{"compound": "iodine(V) oxide", "space_group": "#14", "method": "HSE06@PBE", "theoretical bandgap energy [eV]": 4.04}
{"compound": "Ba2ZrNbO6", "space_group": "#225", "method": "DFT (LDA)", "density of states N(E) averaged over approximately EF ± 0.2 eV [states/eV per atom]": 0.217}
{"compound": "SnGe4SiN8", "space_group": "C2/m", "system": "+2.4% biaxial strain in the (010) plane, other dimensions held", "method": "DFT-PBE", "mean nearest-neighbour (NN) spacing [Å]": 1.977, "shortest Sn–neighbor distance in the first coordination shell [Å]": 2.136, "largest Sn–ligand distance in the first coordination shell [Å]": 2.149}
{"compound": "SrOs4Sb12", "space_group": "Im-3", "method": "DFT-PBE", "formation enthalpy [eV atom⁻¹]": -0.13}
{"compound": "Bi2VAsO8", "space_group": "#82", "system": "-0.8% biaxial strain in the (110) plane", "method": "DFT-PBEsol", "remark": "doubtful", "direction-averaged hole mass mh (harmonic mean) [mₑ]": 1.226}
{"compound": "NbV4Si3", "space_group": "#140", "system": "+2.4% biaxial strain in the (001) plane", "method": "PET-OMAD-S (machine-learned potential)", "strain energy [meV/atom]": 18.97, "average in-plane normal stress (+ tensile, − compressive) [GPa]": 9.082}
{"compound": "HfNiGeSi", "space_group": "#31", "method": "SevenNet-0 (machine-learned potential)", "remark": "doubtful: it relaxed to a cell whose proportions differ from the given one's by over 8%", "atomic volume [Å³/atom]": 15.8}
{"compound": "Ba2BiTaO6", "space_group": "#25", "system": "on the lattice of Pb2BiTaO6", "experimental value": "Ba2BiTaO6 (R-3): band gap 3.2 eV (film, 40 nm, optical absorption)", "method": "HSE06@PBE", "theoretical bandgap energy [eV]": 2.76}
{"compound": "TiNiSi2", "space_group": "#31", "system": "+0.8% biaxial strain in the (001) plane", "method": "CHGNet 0.3.0 (machine-learned potential)", "strain energy [meV/atom]": 0.740, "average in-plane normal stress (+ tensile, − compressive) [GPa]": 0.969}
{"compound": "ordered Ta0.5Nb0.5Mo", "space_group": "#35", "method": "DFT-PBE", "density of states N(E) averaged over approximately EF ± 0.2 eV [states/eV per atom]": 0.644, "average electron speed at the Fermi level [10⁵ m/s]": 6.140}
{"compound": "Si3C", "space_group": "#115", "system": "+1.2% biaxial strain in the (001) plane", "method": "DFT (LDA)", "lowest q = 0 optical phonon frequency ν_opt (minus sign if imaginary) [cm-1]": 192.7}
{"compound": "Pt4Ni2CuAgAl8", "space_group": "Imm2", "system": "+3% biaxial strain in the (001) plane", "method": "PET-OMat-S (machine-learned potential)", "strain energy [meV/atom]": 10.13, "average in-plane normal stress (+ tensile, − compressive) [GPa]": 3.896}
{"compound": "perovskite cesium cadmium fluoride", "system": "-2.4% biaxial strain in the (001) plane", "method": "DFT-PBE", "electron band mass [mₑ]": 0.41}
{"compound": "ReAsF", "space_group": "#187", "system": "at 1 GPa", "method": "optB86b-vdW", "density of states N(E) averaged over approximately EF ± 0.2 eV [states/eV per atom]": 0.705}
{"compound": "Mg2AlNbS6", "space_group": "#146", "method": "PET-OMat-S (machine-learned potential)", "c44 [GPa]": 10.49, "νH": 0.322, "isotropic aggregate VP [km/s]": 5.153, "polycrystalline transverse sound velocity [km/s]": 2.641, "Debye temperature derived from elastic moduli [K]": 321.9}
{"compound": "AgCu4", "space_group": "#12", "system": "+1% biaxial strain in the (100) plane", "method": "DFT-PBEsol", "atomic volume [Å³/atom]": 12.6}
{"compound": "thortveitite-type YDS", "system": "+2% uniaxial strain along [001]", "method": "DFT-PBEsol", "theoretical lowest direct bandgap [eV]": 4.881}
{"compound": "ordered MnHg0.5Cd0.5", "space_group": "#225", "system": "-1.2% uniaxial strain along [111]", "method": "PET-OMat-S (machine-learned potential)", "atomic volume [Å³/atom]": 18.1}
{"compound": "InGaAl2O6", "space_group": "R3", "method": "DFT-r2SCAN", "electron band mass [mₑ]": 0.33}
{"compound": "dichromium trisulfide", "space_group": "#148", "experimental value": "a = 5.939, c = 16.65 Å (rhombohedral), density 3.77 g/cm³ (rhombohedral)", "method": "DFT (LDA)", "a [Å]": 5.673, "unit-cell edge length c [Å]": 15.96, "calculated density [g cm⁻³]": 4.484, "mean nearest-neighbour (NN) spacing [Å]": 2.304, "shortest Cr–neighbor distance in the first coordination shell [Å]": 2.302, "largest Cr–ligand distance in the first coordination shell [Å]": 2.341}
{"compound": "Pb3HfTi2O9", "space_group": "#164", "system": "-1% biaxial strain in the (10-10) plane", "method": "MACE-MPA-0 (machine-learned potential)", "atomic volume [Å³/atom]": 13.1}
{"compound": "orthorhombic magnesium metasilicate perovskite", "system": "at 2.5 GPa", "experimental value": "MgSiO3 (Pnma) at ambient pressure: volume 8.14 Å³/atom (298 K, diffraction)", "method": "rigid-ion Morse (force field)", "atomic volume [Å³/atom]": 8.6}
{"compound": "ordered Mg0.2Zn0.8O", "space_group": "#119", "system": "at 2.5 GPa", "method": "DFT-r2SCAN", "a [Å]": 3.213, "unit-cell edge length c [Å]": 22.58, "calculated density [g cm⁻³]": 5.212, "mean nearest-neighbour (NN) spacing [Å]": 1.961, "shortest Zn–neighbor distance in the first coordination shell [Å]": 1.966, "largest Zn–ligand distance in the first coordination shell [Å]": 1.970}
{"compound": "ordered Cd0.5Zn0.5O", "space_group": "#8", "system": "-3% biaxial strain in the (001) plane, other dimensions held", "method": "DFT-PBE", "remark": "doubtful", "strain energy [meV/atom]": 20.09}